Within r²SCAN, tetragonal CdNbPt$_{2}$ in P4/mmm, #123 is found to have a formation energy per atom of -0.60 eV/atom.

Ag3NbSeTe3 in R3m was studied in DD-RSH-CAM, where its calculated band-gap energy equals 1.80 eV.

trigonal ordered In$_{0.5}$Al$_{0.5}$WO$_{4}$ in P-3m1, #164 was studied in GGA-PBEsol (remark: without LO-TO splitting), where its top zone-centre optical mode equals 1024 cm⁻¹.

Within DFT-LDA, rhombohedral rhenium triboride (ReB$_{3}$) in R-3m, #166 is found to have a density of states within about 0.2 eV of the Fermi energy of 0.334 states/eV per atom.

HfCoSi in Pnma was studied in GGA-PBEsol, where its density of states within about 0.4 eV of the Fermi energy equals 0.681 states/eV per atom.

trigonal PbTiAs$_{2}$O$_{8}$ in P-3, #147 was studied in GGA-PBEsol, where its strong-absorption onset (α = 10 μm⁻¹) equals 3.072 eV, its reflectance R at λ = 589 nm equals 17.25 %, its 589 nm refractive index equals 2.421, its optical extinction coefficient at a wavelength of 589 nm equals 0.000, its 193 nm refractive index equals 1.829 and its optical extinction coefficient at a wavelength of 193 nm equals 1.577.

Within GGA-PBEsol, gupeiite (triiron silicide) is found to have a volume per atom of 10.6 Å3/atom. Experiment gives it a volume of 11.24 Å³/atom (diffraction).

Within rVV10, monoclinic Si$_{2}$H$_{7}$NS in Cc, #9 (remark: doubtful) is found to have a m$_{h}$* (harmonic average over directions) of 1.853 mₑ.

Within rev-vdW-DF2, monoclinic Ge$_{2}$BiSb$_{3}$Te$_{8}$ in Pm, #6 is found to have a calculated minimum direct energy gap of 0.262 eV.

Within PET-OMAD-S (machine-learned potential), rhombohedral ordered Mg$_{0.4}$Zn$_{0.6}$S$_{0.8}$Te$_{0.2}$ in R3m, #160 (remark: without LO-TO splitting) is found to have a top zone-centre optical mode of 384 cm⁻¹.

Within PET-MAD-S 1.6 (machine-learned potential), ScZrP2 in R-3m (+2.4% uniaxial strain along [0001], other dimensions held) is found to have a total energy per atom referenced to zero strain of 5.191 meV atom⁻¹ and a σ (uniaxial, tension positive) of 3.705 GPa.

Within MACE-MPA-0 (machine-learned potential), B19 TiPd in Pmma (-1% uniaxial strain along [001]) is found to have a volume per atom of 15.5 Å3/atom. Experimentally, unstrained TiPd (Pm-3m) has a volume of 16.08 Å³/atom (diffraction).

VPt2S6 in R-3 (spins alternating (10-10) planes) was studied in DFT-LDA, where its net spin moment equals 0.00 μB per atom.

SrRh2SiGe in Fmm2 (I4mm order) was studied in MACE-MPA-0 (machine-learned potential), where its volume per atom equals 19.0 Å3/atom.

tetragonal Co$_{5}$AlCu in I4mm, #107 ((001) biaxial strain, ε = -0.8%) was studied in HSE (remark: doubtful: the run may have ended in a false, metastable or unconverged electronic or spin state), where its net spin moment equals 1.29 μB per atom.

tetragonal Mg$_{5}$NiIn in P4/mmm, #123 ((001) biaxial strain, ε = -0.75%) was studied in HSE, where its density of states within about 0.2 eV of the Fermi energy equals 0.300 states/eV per atom.